First-principles data

formula, space group, system, theory, remark, volume [Å³/atom], lab value
Ba2TaSnO6, P4/mmm, +1.5% uniaxial strain along [110], DFT (r2SCAN), -, 14.6, -
Cs2HgGeCl6, Fm-3m, -, hybrid DFT (HSE06), -, 30.2, -
In2Ga3P5, I-4m2, -, PET-MAD-S 1.6+D3(BJ) (machine-learned potential), -, 22.0, -
C2BrNO, "P-1, No. 2", at 4.5 GPa, SevenNet-l3i5+D3(BJ) (machine-learned potential), -, 15.0, -
OsAlO4, "P21/c, No. 14", -, HSE12s, doubtful, 9.7, -
Ti3NbC2N2, "Cmmm, No. 65", -, GFN1-xTB (tight binding), -, 9.0, -
Co2Ni2GaHg3, "Fmmm, No. 69", -, DFT (PBEsol), -, 14.0, -
K2Na2MgZn3P4, "Fmm2, No. 42", -, DFT-LDA, -, 20.2, -
LaPtIn3, I4mm, -1% biaxial strain in the (001) plane, HISS, -, 24.6, -
TiVMo2O6, R3, +1.2% biaxial strain in the (0001) plane, DFT (r2SCAN), doubtful, 10.8, -
ScTiZr6Cu4, "I4mm, No. 107", +2.4% biaxial strain in the (001) plane, SevenNet-l3i5 (machine-learned potential), -, 19.1, -
Ca2La2IrRu3Sn4, "Fmm2, No. 42", -, r2SCAN+rVV10+SOC, -, 24.0, -
diamond-structure Pb, -, -, hybrid DFT (HSE06), -, 41.7, Pb (Fm-3m): volume = 30.32 Å³/atom (diffraction)
GaTaO4, "Cmmm, No. 65", -, SG4, -, 10.9, -
CaZnAl, "P-62m, No. 189", -, PET-MAD-S 1.6 (machine-learned potential), -, 21.0, -
Ni3PdSi8, "Pm-3m, No. 221", -, DFT-LDA, -, 13.5, -